[GFN1-xTB (tight binding)] W2Mo3S5Se5 (Cm), neutral Se antisite on the Mo site (next to 1 S and 5 Se), 30-atom supercell (remark: doubtful: it relaxed to a cell whose proportions differ from the given one's by over 8%): calculated widest gap in the density of states around E_F = 0.417 eV, calculated gap between the highest occupied and lowest unoccupied levels = 0.119 eV
[HSE06 hybrid DFT] Sr3Al3Ge2SbO14 (P321), Ag replacing Sr, on 1 of 6 sublattice sites: calculated widest gap in the density of states around E_F = 3.627 eV, calculated gap between the highest occupied and lowest unoccupied levels = 1.435 eV, total spin magnetic moment of the cell = 1 μB, largest local spin magnetic moment μ_spin = 0.469 μB
[CAM-B3LYP] InGaAlN3 (Cc), Si replacing N (next to 1 Al, 2 Ga and 1 In), x_Si = 4.17%: calculated widest gap in the density of states around E_F = 3.546 eV, calculated gap between the highest occupied and lowest unoccupied levels = 3.546 eV, total spin magnetic moment of the cell = 1 μB, largest local spin magnetic moment μ_spin = 0.270 μB
[r²SCAN-L] BaVO3Cl (Pnma), S replacing O (2-fold site), on 1 of 24 sublattice sites: calculated widest gap in the density of states around E_F = 1.780 eV, calculated gap between the highest occupied and lowest unoccupied levels = 1.780 eV
[HSE06 hybrid DFT] Ga3AlN3P (R3m), As replacing N, on 1 of 12 sublattice sites (remark: doubtful): calculated widest gap in the density of states around E_F = 0.450 eV
[HSE06 hybrid DFT] chalcopyrite silver gallium selenide, Lu replacing Ag, on 1 of 8 sublattice sites: calculated widest gap in the density of states around E_F = 1.191 eV, calculated gap between the highest occupied and lowest unoccupied levels = 0.000 eV [measured: undoped AgGaSe2 (I-42d): band gap = 1.8 eV]
[TASK] ordered Mg0.75Zn0.25S (P-43m), Se replacing S, on 1 of 16 sublattice sites: calculated widest gap in the density of states around E_F = 4.764 eV, calculated gap between the highest occupied and lowest unoccupied levels = 4.764 eV
[GGA-PBEsol] ramsdellite titanium dioxide (Pnma), Cu replacing Ti, on 1 of 8 sublattice sites (remark: doubtful): calculated widest gap in the density of states around E_F = 1.795 eV [measured: undoped TiO2 (phase not stated): band gap = 3.03 eV (0 K)]
[LC-ωPBE] ordered CdSe0.75Te0.25 (Pc), Bi replacing Te, on 1 of 4 sublattice sites (remark: doubtful: a hybrid seldom loses a moment, so this one has probably kept a false state from its start): calculated widest gap in the density of states around E_F = 1.981 eV, calculated gap between the highest occupied and lowest unoccupied levels = 0.000 eV, total spin magnetic moment of the cell = 0.000 μB, largest local spin magnetic moment μ_spin = 0.000 μB
[HSE06 hybrid DFT] RbScCr2O8 (C2/m), neutral Cr interstitial, 36-atom cell (remark: doubtful: the cell isn't fully relaxed): calculated widest gap in the density of states around E_F = 2.092 eV, calculated gap between the highest occupied and lowest unoccupied levels = 2.092 eV, total spin magnetic moment of the cell = 6 μB, largest local spin magnetic moment μ_spin = 2.562 μB
[GGA-PBEsol] ScAl5N6 (P-4m2): calculated widest gap in the density of states around E_F = 2.596 eV, calculated gap between the highest occupied and lowest unoccupied levels = 2.596 eV
[HSE06 hybrid DFT] Ba2SrV2O8 (R-3m), neutral Sr self-interstitial, 26-atom supercell: calculated widest gap in the density of states around E_F = 2.885 eV, calculated gap between the highest occupied and lowest unoccupied levels = 1.750 eV, total spin magnetic moment of the cell = 2 μB, largest local spin magnetic moment μ_spin = 0.936 μB
[GFN1-xTB (tight binding)] WMo2S3Se3 (P3m1), vanadium replacing Mo (next to 3 S and 3 Se), on 1 of 8 sublattice sites (remark: doubtful: it relaxed to a cell whose proportions differ from the given one's by over 8%): calculated widest gap in the density of states around E_F = 0.366 eV, calculated gap between the highest occupied and lowest unoccupied levels = 0.000 eV
[HISS] AgNb3O8 (Cm), S substituting for O (site 7 of 8), 4.17% S: calculated widest gap in the density of states around E_F = 3.720 eV, calculated gap between the highest occupied and lowest unoccupied levels = 3.720 eV
[GGA-PBEsol] SrH4N2 (Fddd), Sc substituting for Sr, 1 in 4 (remark: doubtful: it relaxed to a cell whose proportions differ from the given one's by over 8%): calculated widest gap in the density of states around E_F = 2.294 eV, calculated gap between the highest occupied and lowest unoccupied levels = 0.000 eV
[evGW@r²SCAN] tetragonal yttrium niobate, Te replacing Nb, x_Te = 25% (remark: doubtful: a reported test of magnetic order or of stability may not show what is said of it): calculated widest gap in the density of states around E_F = 2.246 eV, calculated gap between the highest occupied and lowest unoccupied levels = 2.216 eV [measured: YNbO4 (C2/c): optical gap = 4.4 eV (at an unstated temperature, from Tauc plots of transmittance, on a single crystal)]